| compound | symmetry | system | theory | result | lab value |
|---|---|---|---|---|---|
| HfTaNb2C4 | P-6m2 | -0.75% uniaxial strain along [0001] | PBE | lattice parameter a 3.748 Å; c-axis lattice parameter 8.888 Å; ρ 9.114 g cm⁻³; average nearest-neighbor distance 2.164 Å; smallest first-neighbour distance of tantalum 2.164 Å; longest Ta bond length in the first coordination shell 2.196 Å | - |
| TaNb5N6 | R32 | - | PBE | lattice parameter a 5.124 Å; c-axis lattice parameter 17.30 Å; ρ 9.238 g cm⁻³; average nearest-neighbor distance 2.228 Å; smallest first-neighbour distance of niobium 2.231 Å; longest Nb bond length in the first coordination shell 2.242 Å | - |
| ZnHgSeTe | P3m1 | - | PBE | lattice parameter a 4.364 Å; c-axis lattice parameter 7.274 Å; ρ 6.541 g cm⁻³; average nearest-neighbor distance 2.643 Å | - |
| CsSrCl3 | Cmcm | -0.75% biaxial strain in the (100) plane | PBEsol | lattice parameter a 4.323 Å; lattice parameter b 14.15 Å; c-axis lattice parameter 10.69 Å; ρ 3.318 g cm⁻³; average nearest-neighbor distance 2.961 Å; smallest first-neighbour distance of chlorine 2.819 Å | - |
| μ-Nb₇Ni₆ | - | (0001) in-plane biaxial strain of +3% | PBE | lattice parameter a 5.075 Å; c-axis lattice parameter 26.32 Å; ρ 8.508 g cm⁻³; average nearest-neighbor distance 2.573 Å; smallest first-neighbour distance of niobium 2.537 Å; longest Nb bond length in the first coordination shell 3.216 Å | - |
| NbRh | Pmma | +2% [010] uniaxial strain | r2SCAN | lattice parameter a 4.532 Å; lattice parameter b 2.868 Å; c-axis lattice parameter 4.876 Å; ρ 10.26 g cm⁻³; average nearest-neighbor distance 2.736 Å; smallest first-neighbour distance of niobium 2.736 Å | NbRh (Pmma): a = 4.51, b = 2.813, c = 4.808 Å (diffraction, on the paper's own axes) |
| Sn₇ZnO₈ | Pmm2 | (001) in-plane biaxial strain of -1.5% | r²SCAN+D3(BJ) | lattice parameter a 3.758 Å; lattice parameter b 7.447 Å; c-axis lattice parameter 9.608 Å; ρ 6.327 g cm⁻³; average nearest-neighbor distance 2.144 Å; smallest first-neighbour distance of oxygen 1.989 Å | - |
| Y₂Sc₃N₅ | C2/m | +1.6% [100] uniaxial strain | PBEsol | lattice parameter a 11.05 Å; lattice parameter b 3.262 Å; c-axis lattice parameter 8.041 Å; ρ 5.055 g cm⁻³; average nearest-neighbor distance 2.268 Å; smallest first-neighbour distance of nitrogen 2.250 Å | - |
| CuAu-ordered GaSb₀.₅As₀.₅ | P4̄m2 | (110) in-plane biaxial strain of -1.6% | PBE | lattice parameter a 4.236 Å; c-axis lattice parameter 5.895 Å; ρ 5.279 g cm⁻³; average nearest-neighbor distance 2.554 Å; smallest first-neighbour distance of antimony 2.637 Å; longest Sb bond length in the first coordination shell 2.637 Å | - |
| TiMoSi₂ | Pmn2₁ | - | PBEsol | lattice parameter a 3.937 Å; lattice parameter b 6.001 Å; c-axis lattice parameter 4.825 Å; ρ 5.827 g cm⁻³; average nearest-neighbor distance 2.503 Å; smallest first-neighbour distance of titanium 2.536 Å | - |
| In₃N₂As | Imm2 | - | PBEsol | lattice parameter a 3.735 Å; lattice parameter b 11.37 Å; c-axis lattice parameter 5.350 Å; ρ 6.543 g cm⁻³; average nearest-neighbor distance 2.240 Å; smallest first-neighbour distance of arsenic 2.579 Å | - |
| CoAgAl | P3m1 | (0001) in-plane biaxial strain of +1.6% | PBE | lattice parameter a 2.850 Å; c-axis lattice parameter 6.314 Å; ρ 7.245 g cm⁻³; average nearest-neighbor distance 2.543 Å; smallest first-neighbour distance of silver 2.768 Å; longest Ag bond length in the first coordination shell 2.850 Å | - |